Calculated properties

## KTi4Ta14Re16Bi4 (P4/mmm)
r2SCAN meta-GGA results
volume: 18.5 Å³/atom

## tetragonal NiFeP (P4/nmm)
r2SCAN meta-GGA results
volume: 11.4 Å³/atom

## monoclinic La<sub>4</sub>GeN<sub>3</sub> (P2<sub>1</sub>/m)
r2SCAN meta-GGA results
volume: 20.9 Å³/atom

## monoclinic Te<sub>4</sub>S<sub>5</sub> (C2)
r2SCAN+rVV10 results
volume: 28.3 Å³/atom

## WRe16OsAs42 (Cm)
r2SCAN+rVV10 results
volume: 16.9 Å³/atom

## tetragonal NbMgTl<sub>3</sub>K<sub>8</sub>O<sub>3</sub>F<sub>12</sub> (I4mm)
r2SCAN meta-GGA results
volume: 17.9 Å³/atom

## orthorhombic CaGdAlO<sub>4</sub> (CALGO) (Cmcm)
r2SCAN meta-GGA results
volume: 11.4 Å³/atom

## cubic Pd<sub>3</sub>Zr<sub>3</sub>Sb<sub>4</sub> (I-43d)
r2SCAN meta-GGA results
volume: 20.9 Å³/atom

## monoclinic Pt<sub>2</sub>AsP<sub>3</sub> (P2<sub>1</sub>)
r2SCAN meta-GGA results
volume: 16.2 Å³/atom

## rhombohedral Rh<sub>2</sub>Ba<sub>3</sub>O<sub>9</sub> (R-3c)
r2SCAN meta-GGA results
volume: 14.3 Å³/atom

## monoclinic V<sub>6</sub>CN (Pm)
r2SCAN meta-GGA results
volume: 11.4 Å³/atom

## cubic AlGa<sub>3</sub>Ni<sub>3</sub> (Ia-3d)
r2SCAN meta-GGA results
volume: 13.0 Å³/atom

## orthorhombic ZnCaSiO<sub>4</sub> (Pnma)
HSEsol results
volume: 12.0 Å³/atom

## rhombohedral Mo<sub>2</sub>Ba<sub>3</sub>O<sub>9</sub> (R-3c)
r2SCAN+U results
volume: 14.8 Å³/atom

## monoclinic Zr<sub>4</sub>ZnSr<sub>23</sub>O<sub>32</sub> (Cm)
r2SCAN meta-GGA results
volume: 17.3 Å³/atom

## triclinic Ga<sub>15</sub>ZnCu<sub>15</sub>CaTe<sub>32</sub> (P1)
HSEsol results
volume: 27.1 Å³/atom

## orthorhombic SiC (silicon carbide) (Pbca)
r2SCAN meta-GGA results
volume: 10.8 Å³/atom
experiment: SiC (R3m): volume 10.36 Å³/atom (diffraction)

## hexagonal GaNiCe (P-62m)
r2SCAN meta-GGA results
volume: 17.9 Å³/atom

## BN (P63/mmc)
HSE06 hybrid DFT results
volume: 10.9 Å³/atom
experiment: BN (F-43m): volume 5.91 Å³/atom (diffraction)

## tetragonal AlCuP<sub>4</sub> (P4<sub>1</sub>)
r2SCAN meta-GGA results
volume: 18.9 Å³/atom

## orthorhombic AlHf<sub>2</sub>Si<sub>3</sub> (Amm2)
r2SCAN meta-GGA results
volume: 16.5 Å³/atom

## trigonal Nb<sub>20</sub>Cs<sub>4</sub>S<sub>41</sub> (P3m1)
r2SCAN+rVV10 results
volume: 23.2 Å³/atom

## LiScCo2Sn2 (P-3m1)
r2SCAN meta-GGA results
volume: 17.4 Å³/atom

## Tl2SrSe2 (R-3m)
r2SCAN meta-GGA results
volume: 32.6 Å³/atom